CsK2Ho(PO4)2 (P-3m1): theory against experiment

### Volume
| source | value | notes |
|---|---|---|
| r2SCAN+rVV10 | 15.39 Å³/atom | calculated |
| r²SCAN | 15.7 Å³/atom | calculated |
| measured | 16.04 Å³/atom | 293 K, diffraction |